orthorhombic Be3ZnO4 (space group #38)
functional: r²SCAN
hole effective mass m_h* harmonically averaged over directions: 1.380 m_0

In3GaTe2Se2 (space group P3m1), +2% biaxial strain in the (0001) plane
functional: B3LYP
remark: doubtful: the step to a band edge, which was taken from another method's bands, may not hold here
calculated E_g^dir: 0.370 eV

hexagonal TaN (space group #194)
functional: MACE-MPA-0 (machine-learned potential)
cell volume per atom: 10.9 A^3/atom
measured: volume 9.89 Å³/atom (diffraction)

trigonal ordered Ge0.25Si0.75O2 (space group #143), +1% isotropic strain within the (10-10) plane
functional: PET-OMat-S (machine-learned potential)
total energy per atom referenced to zero strain: 1.159 meV atom⁻¹
average in-plane stress (σ_xx + σ_yy)/2 (tensile > 0): 2.304 GPa

monoclinic Y3Ga2Al3N8 (space group #6)
functional: SCAN
cell volume per atom: 13.1 A^3/atom

GaS, 2D slab
functional: PBEsol
mean 2D Young's modulus: 81.64 N/m

rhombohedral GaAl6P7 (space group #160)
functional: PBEsol
a: 3.866 Å
length of lattice vector c: 66.26 Å
crystallographic density D_x: 2.605 g/cm³
average distance from each atom to its closest neighbor: 2.366 Å
shortest P–neighbor distance in the first coordination shell: 2.360 Å
longest center-to-vertex distance in the P coordination polyhedron: 2.370 Å

h-BN (space group #194), +2% biaxial (0001) strain at constant perpendicular cell length
functional: LDA
electron effective mass: 0.49 m_0